Simulation summary

ScVO<sub>4</sub> (I4<sub>1</sub>/amd), fixed DyVO<sub>4</sub> cell by PBEsol (remark: without LO-TO splitting) → highest phonon wavenumber at q = 0 (without LO–TO splitting) 827 cm⁻¹; vs measured: unstrained ScVO4 (I41/amd): highest zone-centre phonon = 914.2 cm⁻¹ (powder, Raman)
Sc<sub>3</sub>As<sub>2</sub>S (P-3m1) by HSE06 (remark: without LO-TO splitting) → highest phonon wavenumber at q = 0 (without LO–TO splitting) 298 cm⁻¹
LaTaO<sub>4</sub> (Cmc2<sub>1</sub>), (010) in-plane biaxial strain of -1.2% by RS-DDH+SOC → calculated smallest valence-to-conduction band gap at the same k-point 5.513 eV
Li<sub>4</sub>BaAs<sub>2</sub> (R-3m) by WC → calculated electronic band gap 0.60 eV
Cs<sub>2</sub>LiScCl<sub>6</sub> (Fm-3m) by G0W0+BSE → E<sub>b</sub>^exc of the direct-exciton ground state 1.663 eV, energy of the first bright exciton 6.246 eV, refractive index at 589 nm including excitonic effects 1.762
HfZr3Ag8 (Immm), on the lattice of HfZr3Pd8 by HSE06 → calculated electronic band gap 0.00 eV
CdCN<sub>2</sub> (R-3m) by r2SCAN+D3(BJ)-ATM → mean atomic volume 13.1 Å3/atom; vs measured: volume = 13.10 Å³/atom (diffraction)
TiAlC<sub>2</sub> (P4/mmm) by r²SCAN → lowest optical-branch frequency at the BZ center (negative for an imaginary mode) 241.6 cm⁻¹
MnGeN2 (P63/mmc), on the lattice of CoGeN2 by PBEsol+SOC → total magnetic moment per atom 0.59 μ_B/atom
RhVO4 (I41md) by PET-MAD-S 1.6 (machine-learned potential) → mean atomic volume 10.1 Å3/atom
BaAuNiAs2 (I-4m2) by PBEsol → lowest optical-branch frequency at the BZ center (negative for an imaginary mode) -35.60 cm⁻¹
rock-salt BaO (Fm-3m) by HSE06@PBE → calculated electronic band gap 3.33 eV; vs measured: band gap = 3.8 eV (cubic, 300 K)